hexagonal TiGe₂C₃ (space group P6₃mc), same cell size and shape as TiSi₂C₃; PBEsol; computed band gap 1.02 eV
tetragonal Mn₃VNb₂ (space group P4/mmm); r2SCAN; volume 13.4 Å³/atom
cubic Na₂TeBr₆ (space group Fm3̄m); HSE06@PBE; computed band gap 2.43 eV
tetragonal BaHN (space group I4mm); r2SCAN; volume 17.4 Å³/atom
orthorhombic InB₃Sb₂As₂ (space group Amm2); HSE06; volume 19.2 Å³/atom
cubic Ba₂AlNbO₆ (barium aluminum niobate) (space group Fm3̄m), under 1.5 GPa; r2SCAN; lowest optical phonon at the zone centre (negative if imaginary) 141.5 cm⁻¹; mean electronic relative permittivity 4.534; long-wavelength refractive index (mean over directions) 2.129; birefringence (extraordinary less ordinary index) 0.000
Mn4SSe3 (space group Cm); MACE-MPA-0 (machine-learned potential) (remark: not the ground state; without LO-TO splitting); highest zone-center phonon frequency 243 cm-1
monoclinic In₆Cd₂ZnY₃ (space group C2/m); PBEsol; volume 22.7 Å³/atom
tetragonal CaCo₂SiSn (space group I4mm); MACE-MPA-0 (machine-learned potential); volume 17.2 Å³/atom
monoclinic Cd₄Mg₂TeSSe₄ (space group C2/m); PET-MAD-S 1.6 (machine-learned potential); shear modulus (Hill average) 32.63 GPa; Young's modulus (Hill average) 83.49 GPa; highest zone-centre vibration of the computed cell 227.8 cm⁻¹; Poisson's ratio (Hill average) 0.279; longitudinal speed of sound in a polycrystal 4.230 km/s; transverse speed of sound in a polycrystal 2.341 km/s
rhombohedral TeS₂ (tellurium disulfide) (space group R3̄m), +3.6% strain along [112̄0], no Poisson relaxation; HSEsol; computed smallest direct gap 0.978 eV
trigonal MoTiS₂Te₂ (space group P3m1); r²SCAN+D3(BJ) (remark: without LO-TO splitting); highest zone-center phonon frequency 402 cm-1
trigonal B₆P₂AsSb₃ (space group P3m1), (101̄0) in-plane biaxial strain of -2.4%, no out-of-plane cell relaxation; LDA; computed band gap 0.00 eV
rhombohedral Pb₅SnPt₆ (space group R32), -2.25% biaxial strain parallel to (0001); PET-MAD-S 1.6 (machine-learned potential); energy relative to the unstrained cell 11.73 meV/atom; mean in-plane stress, positive in tension -3.800 GPa
CsTaOBr4 (space group C2); r2SCAN (remark: doubtful); hole mass (harmonic mean over directions) 1.642 m_e
tetragonal AlAgMg₂Se₄ (space group I4̄2m); PET-OMAD-S (machine-learned potential); elastic constant C44 20.37 GPa; Poisson's ratio (Hill average) 0.359; longitudinal speed of sound in a polycrystal 4.205 km/s; transverse speed of sound in a polycrystal 1.971 km/s; elastic Debye temperature 225.6 K
In2AlP2Sb (space group P3m1); PBEsol; density 4.607 g/cm³; mean distance to the nearest neighbour 2.543 Å; lattice constant a 4.192 Å; lattice constant c 10.43 Å; mean distance from the Al site to its 4 nearest neighbours 2.538 Å
monoclinic Pb₂Na₂S₃ (space group C2/m); r2SCAN (remark: doubtful); hole mass (harmonic mean over directions) 0.467 m_e
monoclinic In₄ScLuS₈ (space group C2/m); PET-MAD-S 1.6 (machine-learned potential); transverse speed of sound in a polycrystal 1.886 km/s; elastic Debye temperature 219.1 K
hexagonal MoTa₂N₃ (space group P6̄2c); r2SCAN; volume 11.2 Å³/atom
tetragonal GaN (gallium mononitride) (space group P4₂/mnm); PET-OMat-S (machine-learned potential); mean lattice thermal conductivity at 300 K 126.5 W/(m K); lattice thermal conductivity across the c axis at 300 K 111.7 W/(m K); lattice thermal conductivity along the c axis at 300 K 156.0 W/(m K); mean lattice thermal conductivity at 300 K with a single isotope of each element 136.2 W/(m K); vs experimental value: GaN (P63mc): thermal conductivity = 2 W/(cm K) (single crystal, 1e+18 carriers per cm³, in the basal plane, 298 K, n-type, laser flash), thermal conductivity = 2 W/(cm K) (single crystal, 1e+18 carriers per cm³, along c, 298 K, n-type, laser flash); GaN (phase not stated): thermal conductivity = 2.3 W/(cm K) (single crystal, approximate value, dislocation density below mid 10^6)
monoclinic SiWO₅ (space group C2/c); HSE06; mean distance from W to its 6 nearest neighbours 1.893 Å
trigonal BiCdRbF₆ (space group P312); r2SCAN; lattice constant a 6.133 Å; density 4.656 g/cm³; mean distance to the nearest neighbour 2.314 Å
δ-AuSn (space group P63/mmc); SOGGA; volume 22.2 Å³/atom; vs experimental value: volume = 22.35 Å³/atom (diffraction)
cubic Co₃Hf (space group Pm3̄m); PET-OMat-S (machine-learned potential) (remark: without LO-TO splitting); highest zone-center phonon frequency 235 cm-1
cubic Sn₂Pd (space group Fm3̄m); PBEsol; formation energy -0.43 eV/atom; vs experimental value: Sn2Pd (I41/acd): formation enthalpy = -150 kJ/mol, or -0.518 eV per atom (at 300 K, by direct drop calorimetry)
AlTe (space group R-3m), +1.5% biaxial strain in the (0001) plane, other dimensions held; r²SCAN+rVV10; energy relative to the unstrained cell 3.941 meV/atom; mean in-plane stress, positive in tension 1.325 GPa
orthorhombic ordered Cd₀.₂₅Zn₀.₇₅Se₀.₇₅Te₀.₂₅ (space group Pmm2); revTPSS; computed smallest direct gap 0.948 eV
tetragonal AuNbTiMn (space group P4mm); rSCAN (remark: doubtful: it includes the strain energy of another functional's geometry); formation energy -0.25 eV/atom
monoclinic BiCuAg (space group C2/m); HSE06; volume 21.3 Å³/atom
orthorhombic InCuSSe (space group I2₁2₁2₁); CHGNet 0.3.0 (machine-learned potential); lowest optical phonon at the zone centre (negative if imaginary) 31.50 cm⁻¹
monoclinic SnAg₃F₇ (space group Cm), under 4 GPa; AM05; computed smallest direct gap 0.647 eV